Computed values

rocksalt sodium bromide / WC / theoretical minimum direct band gap 4.194 eV [measured: band gap = 7.5 eV (NaCl structure)]
Ag3In (space group Pm-3m), on the lattice of Cd3In / GGA-PBEsol / mean NN distance 3.144 angstrom / ⟨d⟩ from the Ag site to its 12 NNs 3.144 angstrom
orthorhombic WMoO6 (space group Imma), biaxially strained by -1.5% in the (001) plane / r²SCAN / theoretical Eg 0.47 eV
tetragonal TiTaN2 (space group P4/mmm), biaxially strained by +1% in the (001) plane / PET-OMat-S (machine-learned potential) / cell volume per atom 10.4 Å^3/atom
tetragonal PTO (space group P4mm) / WC / theoretical minimum direct band gap 2.767 eV
rhombohedral Si7C3 (space group R3m) / MEAM (force field) (remark: doubtful: it relaxed to a cell whose proportions differ from the given one's by over 8%) / VRH shear modulus G 77.14 GPa / Young's modulus (Voigt–Reuss–Hill average) 192.4 GPa / Poisson's ratio νH in the Hill approximation 0.247 / empirical-model Hv 11.65 GPa / polycrystalline P-wave velocity 9.145 km s⁻¹ / vt (polycrystal) 5.299 km s⁻¹
Ba2ZrTiO6 (space group P4/mmm), +2% uniaxial strain along [110] / GGA-PBE / cell volume per atom 14.4 Å^3/atom
hexagonal HfCrN2 (space group P-6) / SevenNet-l3i5 (machine-learned potential) / elastic constant C44 49.36 GPa / Poisson's ratio νH in the Hill approximation 0.397 / polycrystalline P-wave velocity 5.257 km s⁻¹ / vt (polycrystal) 2.171 km s⁻¹ / θD from elastic constants 328.4 K
hexagonal WVS2Te2 (space group P-6m2) / PBE+D3(BJ) / magnetic moment 0.15 Bohr magnetons per atom
IrPS (space group Pmn21) / HSE06@PBE / theoretical minimum direct band gap 2.600 eV
MgAlPO5 (space group P21/c), +3.38% shear strain between [010] and [001] / GGA-PBE / theoretical minimum direct band gap 5.231 eV
B13N2 (space group R-3m), at 8 GPa / GGA-PBEsol / cell volume per atom 6.9 Å^3/atom [measured: B13N2 (R-3m) at ambient pressure: volume = 7.00 Å³/atom (297 K, diffraction)]